InGa₂PAs₂ (Imm2) by AM05 => calculated E_gap 0.31 eV
VCuGa₂ (P4/mmm) by DFT-r2SCAN => volume 13.3 Å3/atom
CsZnSb (P63/mmc) by PET-MAD-S 1.6 (machine-learned potential) => volume 36.3 Å3/atom
AgLiZnTe₂ (P3m1) by DFT-PBEsol => calculated smallest valence-to-conduction band gap at the same k-point 0.584 eV
PtNi4 (I4/m) by DFT-PBEsol => density of states N(E) averaged over approximately E_F ± 0.4 eV 1.470 states/eV per atom, degree of spin polarisation around E_F -55.77 %, maximum local spin moment 0.672 μB
InNbO4 (P2/c), at 8 GPa by DFT-r2SCAN (remark: without LO-TO splitting) => highest Γ-point phonon frequency 843 cm⁻¹; vs experiment: InNbO4 (P2/c) at ambient pressure: highest zone-centre phonon 817 cm⁻¹ (powder, Raman spectroscopy)
Sb₃Al₂AsN₂P₂ (Cm) by DFT-PBEsol => D_calc 4.716 g/cm³, average distance from each atom to its closest neighbor 2.149 Å, unit-cell parameter a 24.56 Å, b 3.566 Å, c-axis lattice parameter 4.709 Å, lattice parameter β (conventional cell) 94.19 deg
BaTiP₂ (R3̄m) by DFT-PBEsol => bulk modulus 76 GPa
Sc2AlN3 (I4/mmm), at 1.5 GPa by DFT-r2SCAN (remark: without LO-TO splitting) => highest Γ-point phonon frequency 745 cm⁻¹
Au₂PtZn₄ (R3̄m) by PET-MAD-S 1.6 (machine-learned potential) => bulk modulus 101 GPa
TaRh₂Al (P4/mmm) by DFT (LDA) => bulk modulus 248 GPa
Ag2Ga2SeSTe2 (P1) by DD-r²SCANH => calculated E_gap 1.58 eV
MgSnO₂ (I4mm), -0.5% biaxial strain in the (100) plane by r²SCAN+D3(BJ) => frequency of the lowest Γ-point optical mode (negative values denote imaginary frequencies) 220.3 cm⁻¹
Sr₂ZnO₂Cl₂ (C2/m) by DFT-r2SCAN => formation energy per atom -2.55 eV per atom
Pt₂ZnGa₂ (P3̄m1) by DFT-HSE06 (remark: without LO-TO splitting) => highest Γ-point phonon frequency 226 cm⁻¹
TiFeCuIn (F4̄3m) by AM05 (remark: not the ground state) => volume 14.3 Å3/atom